Computed values

tetragonal Bi$_2$GaTl (space group P-4m2) by DFT-PBEsol → mean Fermi velocity ⟨v$_F$⟩ 6.315 10⁵ m/s
orthorhombic FeTbCa (space group Pnma) by DFT-PBE → V/N 27.2 Å3/atom
δ-NiIn (space group Pm-3m) by DFT-r2SCAN → ΔE$_f$ -0.11 eV/atom [experiment: NiIn (P6/mmm): formation enthalpy = -47.35 kJ/mol (298.15 K, experimental value quoted from Schmid)]
tetragonal WSiO$_4$ (space group P-42$_1$m) by DFT-PBE → min. optical phonon freq. at Γ (imag. as negative) -144.2 cm⁻¹
cubic Fe$_2$LaBaO$_6$ (space group Fm-3m) by DFT-PBEsol → V/N 11.4 Å3/atom
tetragonal PdPt$_6$Li (space group P4/mmm), -2% uniaxial strain along [001] by rSCAN → density of states within about 0.2 eV of the Fermi energy 0.982 states/eV per atom
orthorhombic GaAlAsBi (space group I2$_1$2$_1$2$_1$), -2% biaxial strain in the (001) plane by DFT-PBEsol → calculated bandgap energy 0.00 eV
IrPd2Au3 (space group C2/m), -0.8% biaxial strain in the (100) plane by PET-OMAD-S (machine-learned potential) → V/N 15.5 Å3/atom
tetragonal FeSrCO$_2$ (space group P4/mmm), spins ferromagnetic by DFT-PBE → ΔE$_f$ -0.80 eV/atom
Pt2HgTe3 (space group P-3m1) by DFT-r2SCAN → V/N 25.4 Å3/atom
Al2AsSb (space group R3m) by PET-OMAD-S (machine-learned potential) (remark: without LO-TO splitting) → highest optical phonon frequency at Γ 350 cm⁻¹
Ta2NbWC4 (space group R3m), +4.5% shear strain between [1-100] and [11-20] by DFT-PBEsol → density of states within about 0.2 eV of the Fermi energy 0.347 states/eV per atom, energy relative to the unstrained structure 14.52 meV per atom, τ$_{shear}$ 9.653 GPa
rhombohedral NaSbTe$_2$ (space group R-3m), +1.2% uniaxial strain along [0001] by PBE+D3(BJ) → hole effective mass (harmonic mean over directions) 0.496 mₑ, energy relative to the unstrained structure 0.558 meV per atom, uniaxial stress σ (positive in tension) 0.389 GPa
rhombohedral BeK$_4$P$_2$ (space group R-3m) by DFT-PBE → calculated bandgap energy 1.25 eV
monoclinic ordered Ta$_{0.5}$Nb$_{0.5}$WS$_4$ (space group Pm) by WC → density of states within about 0.4 eV of the Fermi energy 0.532 states/eV per atom
monoclinic ordered SnS$_{1.5}$Se$_{0.5}$ (space group Cm), +1.5% biaxial strain in the (100) plane by PBE+D3(BJ) → energy relative to the unstrained structure 4.286 meV per atom, average in-plane stress (σ$_{xx}$ + σ$_{yy}$)/2 (tensile > 0) 1.911 GPa